Simulation summary

DFT (r2SCAN) predicts that tetragonal Ca2Pt3AuGe4 (P-4m2) has a calcium electric field gradient (Vzz) of 0.64 ×10²¹ V/m², a Ca-site field-gradient asymmetry parameter of 0.54, a modulus of the calcium nuclear quadrupole coupling e²Qq/h of 0.632 MHz and a highest Ca NQR frequency of 0.131 MHz. r2SCAN+U predicts that monoclinic ZrTiMoO6 (Pc) has a stiffness matrix element C46 of -1.0 GPa. r2SCAN+rVV10 gives monoclinic Na2PrHoSe4 (P2/m) a shortest Ho–Se distance of 2.86 Å, a shortest Pr–Se distance of 2.96 Å and a shortest Na–Se distance of 2.97 Å. DFT (r2SCAN) predicts that monoclinic LiVF6 (C2/m) has a distance to the convex hull of 0.0 meV/atom, an atomisation energy per atom of 4.48 eV/atom and a crystal density of 2.82 g/cm^3. DFT (r2SCAN) gives rhombohedral SrPt3 (R-3m) a mean imaginary part of the interband dielectric function from 800 to 2500 nm of 44. r2SCAN+rVV10 predicts that orthorhombic Y2ScTe (Amm2) has a shortest Sc–Te distance of 2.92 Å, a shortest Y–Sc distance of 3.20 Å and a shortest Y–Te distance of 3.21 Å. r2SCAN+rVV10 gives trigonal W2MoSe2S4 (P3m1) a computed direct-gap volume deformation potential aV of -1.32 eV and a bulk modulus of 36.0 GPa. DFT (r2SCAN) gives PdAlSi (F-43m) a shortest Pd–Al distance of 2.51 Å and a shortest Pd–Si distance of 2.51 Å. r2SCAN+U gives triclinic CuV6O15 (P-1) a copper electric field gradient (Vzz) of 2.52 ×10²¹ V/m², a Cu-site field-gradient asymmetry parameter of 0.48, a modulus of the copper nuclear quadrupole coupling e²Qq/h of 13.4 MHz and a highest Cu NQR frequency of 6.97 MHz. r2SCAN+U predicts that orthorhombic PbNi(SeO3)2 (Cmc21) has a bulk elastic modulus of 68 GPa. r2SCAN+rVV10 gives monoclinic CeS2Cl2 (C2/m) a distance to the convex hull of 82 meV/atom, an atomisation energy per atom of 4.43 eV/atom and a crystal density of 3.40 g/cm^3. r2SCAN+rVV10 predicts that ammineite (Cu(NH3)2Cl2) has a V/N of 10.5 Å^3/atom. In experiments on it, the volume is 10.67 Å³/atom (diffraction).